Computed values

Mo2As2O in R-3m / r²SCAN / volume per atom 20 Å3/atom
WNb3O8 in Pmmm / PW91 / volume per atom 12 Å3/atom
NaLi2CuTiSe4 in P-42m / CHGNet 0.3.0 (machine-learned potential) / volume per atom 25 Å3/atom
NiCu7 in C2/m, -1.2% biaxial strain in the (001) plane / GFN1-xTB (tight binding) / volume per atom 14 Å3/atom
In in I41/amd / vdW-DF-cx / volume per atom 28 Å3/atom; vs measured: In (I4/mmm): volume = 26.14 Å³/atom (diffraction)
SrCaZr2O6 in P4/mmm / MACE-MPA-0 (machine-learned potential) / volume per atom 15 Å3/atom
tetradymite-type Sb2SeTe2, +0.8% biaxial strain in the (0001) plane / PET-OMAD-S+D3(BJ) (machine-learned potential) / volume per atom 28 Å3/atom; vs measured: unstrained Sb2SeTe2 (R-3m): volume = 30.32 Å³/atom (302 K, diffraction)
Cu3PS4 in P21 / r²SCAN / volume per atom 18 Å3/atom; vs measured: Cu3PS4 (Pmn21): volume = 17.52 Å³/atom (diffraction)
HfTaN2 in P-6m2, +1.5% uniaxial strain along [0001] / PBEsol / volume per atom 11 Å3/atom
ZrTi3Si8 in C222, +0.5% biaxial strain in the (001) plane / PBE / volume per atom 15 Å3/atom
HfZr2N3 in P-3m1, -2% biaxial strain in the (0001) plane / SevenNet-l3i5 (machine-learned potential) / volume per atom 12 Å3/atom
TaNbCN in R3m / PBE / volume per atom 11 Å3/atom
rhombohedral BaTiO3 / PBEsol+U (remark: doubtful) / volume per atom 13 Å3/atom; vs measured: volume = 12.84 Å³/atom (diffraction)
VMoCo2Si2 in Pmn21, -1.5% biaxial strain in the (001) plane / PET-MAD-S 1.6 (machine-learned potential) / volume per atom 12 Å3/atom
Ga2AlAs3 in P3m1, -1.5% biaxial strain in the (0001) plane / PET-OMat-S (machine-learned potential) / volume per atom 23 Å3/atom
tetragonal CsO2 in I4/mmm, -2% biaxial strain in the (001) plane / LDA / volume per atom 20 Å3/atom; vs measured: unstrained CsO2 (I4/mmm): volume = 24.55 Å³/atom (diffraction)
antifluorite Mg2Sn in Fm-3m, at 8 GPa / revTPSS / volume per atom 23 Å3/atom; vs measured: Mg2Sn (Fm-3m) at ambient pressure: volume = 25.73 Å³/atom (diffraction)
CdAs in F-43m / PET-MAD-S 1.6 (machine-learned potential) / volume per atom 28 Å3/atom
Ti2CN in Pmm2, +2.4% biaxial strain in the (100) plane / PBE / volume per atom 11 Å3/atom
Pb2Cd2SnTe5 in R3m, -1.5% biaxial strain in the (0001) plane / PBEsol / volume per atom 30 Å3/atom
Au5Sb in R32, -0.8% biaxial strain in the (0001) plane / PET-OMat-S (machine-learned potential) / volume per atom 19 Å3/atom
BaCaW2O8 in I-4, at 15 GPa / r²SCAN / volume per atom 13 Å3/atom
low clinoenstatite MgSiO3, +3.6% uniaxial strain along [100] / PBEsol / volume per atom 11 Å3/atom; vs measured: unstrained MgSiO3 (P21/c): volume = 10.45 Å³/atom (diffraction)
zinc-blende BeS in F-43m, +0.75% uniaxial strain along [001] / r²SCAN / volume per atom 15 Å3/atom